Calculated properties

Within HISS, copper gallium disulfide (CuGaS<sub>2</sub>) [No. 122] (lattice parameters set to CuInS<sub>2</sub> values) is found to have a calculated smallest direct gap of 2.118 eV. Measurements on unstrained CuGaS2 (chalcopyrite, I-42d) find a band gap of 2.38 eV (298 K).
Within HSE06, Mg₄SSeTe₂ [Cm] is found to have a calculated smallest direct gap of 2.462 eV.
B1 strontia was studied in HSE06, where its calculated smallest direct gap equals 4.885 eV. When SrO (Fm-3m) is measured, the smallest direct gap is 5.79 eV (NaCl structure, 2 K, at X).
the potassium silver fluoride K<sub>2</sub>AgF<sub>3</sub> [No. 71] was studied in r²SCAN, where its calculated smallest direct gap equals 2.768 eV.
Within DSH, germanium(II) oxide (GeO) [No. 198] is found to have a calculated smallest direct gap of 3.815 eV.
stannite-type CZTSe ((110) biaxial strain, ε<sub>∥</sub> = +2%, ε<sub>⊥</sub> = 0) was studied in HISS, where its calculated smallest direct gap equals 1.091 eV, its energy relative to the unstrained cell equals 8.671 meV/atom and its mean in-plane stress, positive in tension equals 2.878 GPa. In the lab, unstrained Cu2ZnSnSe4 (tetragonal (kesterite or stannite), I-4) shows a band gap of 0.93 eV (300 K, spectroscopic ellipsometry).
the scandium aluminum gallium nitride Sc<sub>2</sub>AlGaN<sub>4</sub> [No. 12] was studied in SCAN, where its calculated smallest direct gap equals 2.131 eV.
K2S [Fm-3m] (+3% uniaxial strain along [111]) was studied in GW (G0W0 from LDA), where its calculated smallest direct gap equals 4.235 eV.
the yttrium lanthanum oxide YLaO<sub>3</sub> [No. 155] was studied in DD-RSH-CAM, where its calculated smallest direct gap equals 6.966 eV.
Within N12-SX, sulfur(IV) oxide (SO<sub>2</sub>) [No. 1] (pressure: 2 GPa) is found to have a calculated smallest direct gap of 4.617 eV.
anatase (titania) (+0.75% [100] uniaxial strain) was studied in LDA (VWN), where its calculated smallest direct gap equals 2.348 eV. In experiments on unstrained TiO2 (anatase, I41/amd), the smallest direct gap is 3.5 eV.
BiAlF6 [R-3] (at 4 GPa) was studied in PBEsol, where its calculated smallest direct gap equals 5.399 eV.
GaAgSe<sub>2</sub>O<sub>8</sub> [No. 12] was studied in HSE12s, where its calculated smallest direct gap equals 4.179 eV.
calcium metagermanate (CaGeO<sub>3</sub>) [No. 63] was studied in PBEsol, where its calculated smallest direct gap equals 2.708 eV.
Within HSE06, Sr<sub>3</sub>Ba<sub>3</sub>Te<sub>2</sub>Se<sub>4</sub> [No. 5] is found to have a calculated smallest direct gap of 2.889 eV.
Rb2Zn2AsSb [P-6m2] was studied in HSE06, where its calculated smallest direct gap equals 0.305 eV.
vacancy-ordered double perovskite cesium zirconium bromide was studied in HSE06, where its calculated smallest direct gap equals 3.885 eV. In experiments on Cs2ZrBr6 (Fm-3m), the optical gap is 3.76 eV (nanostructure, UV-visible absorption onset).
indium monosulfide (InS) [No. 160] (lattice parameters set to InSe values) was studied in r2SCANh, where its calculated smallest direct gap equals 1.343 eV. Experimentally, unstrained InS (β, orthorhombic) has a smallest direct gap of 2.58 eV.
the magnesium cadmium sulfide MgCd<sub>3</sub>S<sub>4</sub> [No. 121] was studied in r²SCAN, where its calculated smallest direct gap equals 2.120 eV.
Within r2SCAN+D3(BJ)-ATM, the indium gallium oxide InGaO<sub>3</sub> [No. 54] is found to have a calculated smallest direct gap of 2.024 eV. In experiments on InGaO3 (β-Ga2O3 type, C2/m), the band gap is 3.3 eV (approximate).
the cesium lithium bismuth bromide CsLi<sub>2</sub>BiBr<sub>6</sub> [No. 148] ((10-10)-plane biaxial strain: -0.5%) was studied in MS1, where its calculated smallest direct gap equals 3.738 eV.
Within HSE06, Ge<sub>2</sub>BiSbTe<sub>5</sub> [No. 160] is found to have a calculated smallest direct gap of 0.415 eV.
the magnesium tantalum nitride Mg<sub>3</sub>TaN<sub>3</sub> [No. 63] ((100)-plane biaxial strain: +2%) was studied in optB88-vdW (remark: doubtful: the gap is so narrow that the bands may be crossed or inverted), where its calculated smallest direct gap equals 0.143 eV.
Within LDA, aluminium sulphide (Al<sub>2</sub>S<sub>3</sub>) [No. 156] is found to have a calculated smallest direct gap of 2.241 eV. When Al2S3 (α, P61) is measured, the band gap is 4.1 eV (300 K).
Within r2SCAN+D3(BJ), sodium potassium niobate (KNaNb<sub>2</sub>O<sub>6</sub>) [No. 6] ((001)-plane biaxial strain: -0.75%) is found to have a calculated smallest direct gap of 3.117 eV.
tellurium trioxide (TeO<sub>3</sub>) [No. 52] was studied in DSH, where its calculated smallest direct gap equals 4.768 eV.
Within ωB97X, Al<sub>2</sub>Mg<sub>2</sub>Te<sub>4</sub>Se [No. 164] is found to have a calculated smallest direct gap of 6.119 eV.
K<sub>5</sub>PS [No. 123] was studied in HSE06, where its calculated smallest direct gap equals 1.255 eV.
Within rMGGAC, the gallium aluminum nitride GaAlN<sub>2</sub> [No. 31] ((001)-plane biaxial strain: -1.5%) (remark: doubtful: the run may have ended in a false, metastable or unconverged electronic or spin state) is found to have a calculated smallest direct gap of 3.793 eV.
the potassium lutetium oxide KLuO<sub>2</sub> [No. 194] was studied in r²SCAN, where its calculated smallest direct gap equals 4.265 eV.
Within PBEsol+D3(BJ), magnesia (MgO) [No. 160] is found to have a calculated smallest direct gap of 3.385 eV. Experimentally, MgO (Fm-3m) has a band gap of 7.8 eV.
Within PBEsol, wolframite-type scandium niobate (lattice parameters set to InNbO<sub>4</sub> values) is found to have a calculated smallest direct gap of 3.408 eV. When ScNbO4 (P2/c) is measured, the optical gap is 4.8 eV (from a fit with excitons, not a Tauc plot, at room temperature, by diffuse reflectance, on a powder).